{"compound": "monoclinic HfAc₂CaS₆", "space_group": "#14", "method": "r2SCAN with independent particles and HSE06's gap, where absorption reaches 1 per μm", "optical absorption edge taken at α = 1 μm⁻¹ [eV]": 3.30}
{"compound": "rhombohedral Ag₃K₃As₂", "space_group": "#166", "system": "temperature: 600, bands: hse06, doping: 20", "method": "Boltzmann transport at a constant relaxation time (r2SCAN's bands fitted to HSE06's, with spin-orbit coupling)", "S (p-type, 10²⁰ cm⁻³, 600 K, constant τ) [μV K⁻¹]": 247, "hole m*_cond at p = 10²⁰ cm⁻³ and 600 K [m_0]": 1.21, "N_v*K* for holes (p = 10²⁰ cm⁻³, T = 600 K)": 1.4, "power factor S²σ at optimal hole doping at 600 K for a relaxation time of 10 fs [μW/(cm K²)]": 34.1, "p-type PF_max (best axis, 600 K, τ = 10 fs) [μW/(cm K²)]": 58.3, "ratio of the maximum p-type power factor along the best axis to the worst-axis power factor at the same carrier concentration and 600 K": 2.4}
{"compound": "orthorhombic ZnMg₃O₄", "space_group": "#65", "method": "the Bethe-Salpeter equation (on r2SCAN's bands)", "lowest singlet exciton binding energy from the Bethe–Salpeter equation [eV]": 0.423, "E(first bright exciton) − E(S_1) [meV]": 387, "E(S_1) − E(T_1) [meV]": 130.9}
{"compound": "Hg3ZrSe2Cl6", "space_group": "P21/c", "method": "derived from a calculation of effective masses (r2SCAN on HSE06+D3's structure, without spin-orbit coupling)", "electron effective mass averaged in the layer plane from r2SCAN [m_0]": 0.99}
{"compound": "Ba3W2O9", "space_group": "R-3c", "method": "DD-r2SCANH with spin-orbit coupling", "calculated energy band gap [eV]": 6.1}
{"compound": "orthorhombic AlReSi", "space_group": "#62", "method": "DFT (r2SCAN)", "mass density [g/cm^3]": 9.93, "energy relative to the most stable decomposition products [meV per atom]": 45, "cohesive energy [eV per atom]": 5.75}
{"compound": "monoclinic K₄OBr₂", "space_group": "#12", "method": "PET-MAD, quasi-harmonic to first order, on a structure that the potential relaxed and DFT didn't", "orientationally averaged coefficient of linear thermal expansion α at room temperature from a machine-learned interatomic potential [ppm/K]": 43.7, "mean Grüneisen constant at room temperature using a machine-learned force field": 1.42, "constant-volume temperature derivative of pressure at room temperature from a machine-learned force field [MPa/K]": 1.92}
{"compound": "tetragonal Co₂SrP₂", "space_group": "#139", "method": "DFT-PBEsol", "E_f [eV per atom]": -0.9}
{"compound": "cubic IrSrAs", "space_group": "#198", "method": "r2SCAN+rVV10", "total magnetic moment per atom [Bohr magnetons per atom]": 0.0}
{"compound": "beta-lithium orthovanadate", "method": "hybrid DFT (HSE06)", "calculated minimum direct band gap [eV]": 5.81, "measured": "optical gap 3.87 eV (single crystal, UV-visible transmission edge)"}
{"compound": "rhombohedral SnF₃", "space_group": "#148", "method": "DFT (r2SCAN)", "volume per atom [Å3/atom]": 17}
{"compound": "trigonal In₂O (indium suboxide)", "space_group": "#164", "method": "hybrid DFT (HSE06)", "total magnetic moment per atom [Bohr magnetons per atom]": 0.0}
{"compound": "tetragonal PtPdLi₂", "space_group": "#139", "method": "r2SCAN+rVV10", "E_f [eV per atom]": -0.4}
{"compound": "tetragonal AlCo₂Si₃", "space_group": "#115", "method": "DFT-PBEsol", "resistivity of a square wire of width 8 nm at room temperature [micro-ohm cm]": 26.0}
{"compound": "monoclinic Ag₂CsPS₄", "space_group": "#5", "method": "r2SCAN+rVV10", "E_f [eV per atom]": -0.6}
{"compound": "monoclinic TaAgOCl₄", "space_group": "#12", "method": "r2SCAN+rVV10", "total magnetic moment per atom [Bohr magnetons per atom]": 0.0}